monoclinic LuScTa2Se8 (Cm, no. 8), (010)-plane biaxial strain: -1.5% by DFT-PBE => unit cell dimension a 19.01 Å, lattice parameter b 5.069 Å, lattice constant c 6.750 Å, calculated density 6.205 g/cm3, mean nearest-neighbour distance 2.523 Å, min. Se–1NN distance 2.346 Å
tetradymite-type Sb2SeTe2 (R-3m), +2.25% biaxial strain in the (0001) plane by PBE+D3(BJ) => unit cell dimension a 4.282 Å, lattice constant c 28.58 Å, calculated density 6.340 g/cm3, mean nearest-neighbour distance 3.008 Å, min. Sb–1NN distance 3.006 Å, distance from antimony to the furthest atom in its first coordination sphere 3.014 Å; vs experiment: unstrained Sb2SeTe2 (rhombohedral tetradymite, R-3m): a = 4.178, c = 29.896 Å (300 K, hexagonal setting, powder XRD)
tetragonal Sr2H2ClBr (P4mm, no. 99), at a pressure of 8 GPa by DFT-PBEsol => unit cell dimension a 3.962 Å, lattice constant c 6.590 Å, calculated density 4.697 g/cm3, mean nearest-neighbour distance 2.564 Å, min. H–1NN distance 2.357 Å, distance from hydrogen to the furthest atom in its first coordination sphere 2.364 Å
tetragonal Sr2HfSnO6 (I4/m, no. 87) by DFT-PBEsol => unit cell dimension a 5.698 Å, lattice constant c 8.221 Å, calculated density 7.073 g/cm3, mean nearest-neighbour distance 2.164 Å
orthorhombic WPt (Pmma, no. 51), (100)-plane biaxial strain: -2% by DFT-r2SCAN => unit cell dimension a 4.543 Å, lattice parameter b 2.687 Å, lattice constant c 4.875 Å, calculated density 21.15 g/cm3, mean nearest-neighbour distance 2.687 Å, min. Pt–1NN distance 2.687 Å
PbRu3O8 (C2/m) by DFT-PBEsol => unit cell dimension a 9.018 Å, lattice parameter b 6.451 Å, lattice constant c 4.663 Å, calculated density 7.816 g/cm3, mean nearest-neighbour distance 1.957 Å, β (conventional cell) 90.97 °
MnNi7O12 (Im-3) by PBE+U => unit cell dimension a 7.261 Å
monoclinic WMo6CrN8 (Pm, no. 6), (001)-plane biaxial strain: -1% by DFT (LDA) => unit cell dimension a 4.800 Å, lattice parameter b 2.771 Å, lattice constant c 11.24 Å, calculated density 10.26 g/cm3, mean nearest-neighbour distance 2.098 Å, min. N–1NN distance 2.041 Å